Simulation summary

* Cu17AlP9 [I-4m2]: r2SCAN bulk modulus 121 GPa
* Hf2Ge2AsTe [P4mm]: r2SCAN shear modulus 67 GPa, Young's modulus 166 GPa
* Ra5Nb10O19 [I4/mmm]: r2SCAN volume 14.3 Å³ per atom
* MgAs2O6 [P-31m], (10-12) surface: r²SCAN+rVV10 semilocal ionisation energy 8.39 eV, semilocal electron affinity 4.32 eV
* ZrBi2 [Pnnm]: r²SCAN+rVV10 density 10.47 g/cm³, energy above competing phases -29 meV/atom, cohesive energy 4.05 eV/atom, states at Fermi level 0.21 per eV per atom
* 1T-ZrTe2 [P-3m1]: r²SCAN+D4 energy of formation -1.06 eV per atom [measured: formation enthalpy = -294.1 kJ/mol (powder, 298.15 K, fluorine combustion calorimetry)]
* Ca7CuZn8O16 [Pmn2_1]: PBEsol net moment 0.00 μB per atom
* TaNi2Pd [P2_1/m]: r2SCAN calculated band gap 0.00 eV
* Sc3Ti2N5 [R-3m], neutral N vacancy (VN), under nitrogen-rich conditions: r2SCAN defect formation energy 3.74 eV
* ScHf2N [P-3m1], isolated O impurity: r2SCAN heat of solution of O on N's site -6.68 eV, heat of solution of O on N's site at saturation 0.33 eV, change of volume by one atom of O on N's site -1.8 Å³
* NiSbAsO6 [P312]: HSE06 energy of formation -1.32 eV per atom
* Na2Th2Ir5Si5 (001) [Amm2]: r²SCAN+rVV10 surface energy 0.40 J/m²
* Nb2O3(SO4)2 [R32]: r²SCAN+rVV10 density 3.65 g/cm³, energy above competing phases -30 meV/atom, cohesive energy 5.50 eV/atom [measured: Nb2O3(SO4)2 (phase not stated): density = 3.148 g/cm³ (single crystal)]
* Pt2SnBi [Pmmn]: r²SCAN+rVV10 net moment 0.00 μB per atom
* Ta7Ni18Pd3 [Pmmn]: r2SCAN net moment 0.00 μB per atom
* Na2HgS2 [Cmce]: the study of doping limits (r²SCAN, against HSE06's band edges) n-type doping limit below the conduction-band bottom 0.13 eV